We ran DFT (r2SCAN) on ScF3 [P6/mmm, No. 191] and found that its shear elastic modulus is 36.6 GPa, its Young modulus is 93.9 GPa, its Poisson coefficient is 0.28, its ρ_calc is 2.37 g/cm³, its modulus of hydrostatic compression is 71.4 GPa and its universal anisotropic index is 3.0. In experiments on ScF3 (Pm-3m), the bulk modulus is 61 GPa (290 K, neutron powder diffraction). In experiments on ScF3 (rhombohedral), the density is 2.5 g/cm³.
When Rb4Au7Sn2 [R-3m, No. 166] is calculated with DFT (r2SCAN), the shear elastic modulus is 11.0 GPa, the Young modulus is 30.3 GPa, the Poisson coefficient is 0.38, the ρ_calc is 8.22 g/cm³, the modulus of hydrostatic compression is 40.8 GPa and the universal anisotropic index is 1.3.
When Sc6InAl [P4/mmm, No. 123] is calculated with DFT (r2SCAN), the shear elastic modulus is 44.0 GPa, the Young modulus is 108 GPa, the Poisson coefficient is 0.23, the ρ_calc is 3.79 g/cm³, the modulus of hydrostatic compression is 66.1 GPa and the universal anisotropic index is 0.20.
We ran DFT (r2SCAN) on Zr5TaRh6 [C2/m] and found that its shear elastic modulus is 57.6 GPa, its Young modulus is 156 GPa, its Poisson coefficient is 0.36, its ρ_calc is 9.74 g/cm³, its modulus of hydrostatic compression is 181 GPa and its universal anisotropic index is 0.92.
When CaBiO3 [R3, No. 146] is calculated with DFT (r2SCAN), the shear elastic modulus is 44.8 GPa, the Young modulus is 117 GPa, the Poisson coefficient is 0.30, the ρ_calc is 6.66 g/cm³, the modulus of hydrostatic compression is 94.5 GPa and the universal anisotropic index is 0.22.
We ran DFT (r2SCAN) on Cu2AsSe2S [Cmc21] and found that its shear elastic modulus is 13.7 GPa, its Young modulus is 37.8 GPa, its Poisson coefficient is 0.38, its ρ_calc is 4.92 g/cm³, its modulus of hydrostatic compression is 50.1 GPa and its universal anisotropic index is 2.5.
When NaGdO2 [I41/amd, No. 141] is calculated with DFT (r2SCAN), the shear elastic modulus is 55.7 GPa, the Young modulus is 141 GPa, the Poisson coefficient is 0.26, the ρ_calc is 6.22 g/cm³, the modulus of hydrostatic compression is 89.6 GPa and the universal anisotropic index is 0.72.
We ran DFT (r2SCAN) on β-Y5Mg24 and found that its shear elastic modulus is 22.5 GPa, its Young modulus is 57.1 GPa, its Poisson coefficient is 0.27, its ρ_calc is 2.39 g/cm³, its modulus of hydrostatic compression is 41.5 GPa and its universal anisotropic index is 0.45.
When C15H14BrNO4 [P1] is calculated with r²SCAN+rVV10, the shear elastic modulus is 6.7 GPa, the Young modulus is 17.1 GPa, the Poisson coefficient is 0.28, the ρ_calc is 1.78 g/cm³, the modulus of hydrostatic compression is 12.5 GPa and the universal anisotropic index is 1.9.
When Ca8BiSb5 [I-4, No. 82] is calculated with r²SCAN+rVV10, the shear elastic modulus is 20.5 GPa, the Young modulus is 52.9 GPa, the Poisson coefficient is 0.29, the ρ_calc is 4.47 g/cm³, the modulus of hydrostatic compression is 42.3 GPa and the universal anisotropic index is 0.49.
We ran DFT (r2SCAN) on Sc4Ga6Al7 [Im-3m, No. 229] and found that its shear elastic modulus is 33.1 GPa, its Young modulus is 88.2 GPa, its Poisson coefficient is 0.33, its ρ_calc is 4.43 g/cm³, its modulus of hydrostatic compression is 87.5 GPa and its universal anisotropic index is 0.19.
When Sr2CoRuSi2 [P-4m2, No. 115] is calculated with r²SCAN+rVV10, the shear elastic modulus is 31.8 GPa, the Young modulus is 74.8 GPa, the Poisson coefficient is 0.17, the ρ_calc is 4.58 g/cm³, the modulus of hydrostatic compression is 26.5 GPa and the universal anisotropic index is 3.4.
When La6SnS5 [C2/m, No. 12] is calculated with r²SCAN+rVV10, the shear elastic modulus is 41.8 GPa, the Young modulus is 106 GPa, the Poisson coefficient is 0.27, the ρ_calc is 5.71 g/cm³, the modulus of hydrostatic compression is 77.1 GPa and the universal anisotropic index is 1.8.
When Ba2CuZnFe2F14 [C2/c, No. 15] is calculated with r²SCAN+U, the shear elastic modulus is 22.2 GPa, the Young modulus is 59.4 GPa, the Poisson coefficient is 0.34, the ρ_calc is 4.93 g/cm³, the modulus of hydrostatic compression is 60.3 GPa and the universal anisotropic index is 1.1.
We ran DFT (r2SCAN) on CoNi [Pnma] and found that its shear elastic modulus is 105 GPa, its Young modulus is 272 GPa, its Poisson coefficient is 0.30, its ρ_calc is 9.21 g/cm³, its modulus of hydrostatic compression is 224 GPa and its universal anisotropic index is 0.45. When CoNi (fcc, Fm-3m) is measured, the shear modulus is 69.6 GPa and the Young's modulus is 183.4 GPa (tensile test).
When La3Pd2Ge4 [C2/m, No. 12] is calculated with DFT (r2SCAN), the shear elastic modulus is 38.4 GPa, the Young modulus is 100 GPa, the Poisson coefficient is 0.30, the ρ_calc is 7.28 g/cm³, the modulus of hydrostatic compression is 82.5 GPa and the universal anisotropic index is 0.29.
We ran r²SCAN+rVV10 on MoTe2 [C2/m, No. 12] and found that its shear elastic modulus is 18.9 GPa, its Young modulus is 48.6 GPa, its Poisson coefficient is 0.29, its ρ_calc is 7.41 g/cm³, its modulus of hydrostatic compression is 27.0 GPa and its universal anisotropic index is 8.7. In experiments on MoTe2 (P63/mmc), the bulk modulus is 39.4 GPa (by x-ray diffraction under pressure, on a powder). In experiments on MoTe2 (hexagonal, P63/mmc), the density is 7.78 g/cm³ (powder, theoretical density from lattice constants).
When ZrRh4Zn3 [P4/mmm, No. 123] is calculated with DFT (r2SCAN), the shear elastic modulus is 79.2 GPa, the Young modulus is 209 GPa, the Poisson coefficient is 0.32, the ρ_calc is 10.2 g/cm³, the modulus of hydrostatic compression is 192 GPa and the universal anisotropic index is 0.29.
When alpha-Cu2P2O7 [C2/c, No. 15] is calculated with DFT (r2SCAN), the shear elastic modulus is 48.6 GPa, the Young modulus is 124 GPa, the Poisson coefficient is 0.28, the ρ_calc is 4.06 g/cm³, the modulus of hydrostatic compression is 68.7 GPa and the universal anisotropic index is 3.5. Experimentally, Cu2P2O7 (C2/c) has a density of 4.15 g/cm³.
When LiMgHgBi [F-43m] is calculated with DFT (r2SCAN), the shear elastic modulus is 21.4 GPa, the Young modulus is 54.5 GPa, the Poisson coefficient is 0.27, the ρ_calc is 8.00 g/cm³, the modulus of hydrostatic compression is 40.1 GPa and the universal anisotropic index is 1.1.
We ran DFT (r2SCAN) on CrNiRh2 [P4/mmm, No. 123] and found that its shear elastic modulus is 124 GPa, its Young modulus is 310 GPa, its Poisson coefficient is 0.25, its ρ_calc is 10.2 g/cm³, its modulus of hydrostatic compression is 203 GPa and its universal anisotropic index is 0.49.
When PbO [I4/m, No. 87] is calculated with r²SCAN+rVV10, the shear elastic modulus is 7.3 GPa, the Young modulus is 19.8 GPa, the Poisson coefficient is 0.35, the ρ_calc is 8.26 g/cm³, the modulus of hydrostatic compression is 20.1 GPa and the universal anisotropic index is 16. Experiment gives PbO (litharge, P4/nmm) a density of 9.14 g/cm³. Experiment gives PbO (massicot, Pbcm) a bulk modulus of 23 GPa (compression).
When TiGeSi [Fdd2] is calculated with DFT (r2SCAN), the shear elastic modulus is 106 GPa, the Young modulus is 253 GPa, the Poisson coefficient is 0.19, the ρ_calc is 5.53 g/cm³, the modulus of hydrostatic compression is 132 GPa and the universal anisotropic index is 0.31.
When Ta2W [C2/m] is calculated with DFT (r2SCAN), the shear elastic modulus is 70.8 GPa, the Young modulus is 193 GPa, the Poisson coefficient is 0.36, the ρ_calc is 17.5 g/cm³, the modulus of hydrostatic compression is 233 GPa and the universal anisotropic index is 0.06.
We ran r²SCAN+rVV10 on BaY2S4 [Cmcm] and found that its shear elastic modulus is 34.3 GPa, its Young modulus is 87.7 GPa, its Poisson coefficient is 0.28, its ρ_calc is 4.10 g/cm³, its modulus of hydrostatic compression is 66.7 GPa and its universal anisotropic index is 0.39. Experimentally, BaY2S4 (CaFe2O4 type, Pnma) has a density of 4.03 g/cm³ (X-ray density).
When Ba3CaLa2Te6 [C2/m] is calculated with r²SCAN+rVV10, the shear elastic modulus is 23.2 GPa, the Young modulus is 58.8 GPa, the Poisson coefficient is 0.27, the ρ_calc is 5.52 g/cm³, the modulus of hydrostatic compression is 42.3 GPa and the universal anisotropic index is 2.2.
We ran r²SCAN+rVV10 on NaCl-type DyBi and found that its shear elastic modulus is 38.8 GPa, its Young modulus is 96.3 GPa, its Poisson coefficient is 0.24, its ρ_calc is 10 g/cm³, its modulus of hydrostatic compression is 62.3 GPa and its universal anisotropic index is 1.3.
When Sc3Au3Sb4 [I-43d, No. 220] is calculated with DFT (r2SCAN), the shear elastic modulus is 35.1 GPa, the Young modulus is 93.1 GPa, the Poisson coefficient is 0.33, the ρ_calc is 9.01 g/cm³, the modulus of hydrostatic compression is 90.1 GPa and the universal anisotropic index is 0.06.
We ran r²SCAN+U on YMnF5 [C2/c] and found that its shear elastic modulus is 30.3 GPa, its Young modulus is 81.5 GPa, its Poisson coefficient is 0.35, its ρ_calc is 3.65 g/cm³, its modulus of hydrostatic compression is 87.0 GPa and its universal anisotropic index is 4.5.
When C15H9BrCl2O [P-1] is calculated with r²SCAN+rVV10, the shear elastic modulus is 5.1 GPa, the Young modulus is 13.5 GPa, the Poisson coefficient is 0.33, the ρ_calc is 1.86 g/cm³, the modulus of hydrostatic compression is 12.7 GPa and the universal anisotropic index is 3.7.
We ran DFT (r2SCAN) on Y3Ta2N6 [I4/mmm, No. 139] and found that its shear elastic modulus is 90.0 GPa, its Young modulus is 233 GPa, its Poisson coefficient is 0.29, its ρ_calc is 7.84 g/cm³, its modulus of hydrostatic compression is 188 GPa and its universal anisotropic index is 0.49.
We ran DFT (r2SCAN) on V2Te2O9 [Fdd2, No. 43] and found that its shear elastic modulus is 27.2 GPa, its Young modulus is 66.3 GPa, its Poisson coefficient is 0.22, its ρ_calc is 4.80 g/cm³, its modulus of hydrostatic compression is 39.1 GPa and its universal anisotropic index is 0.38.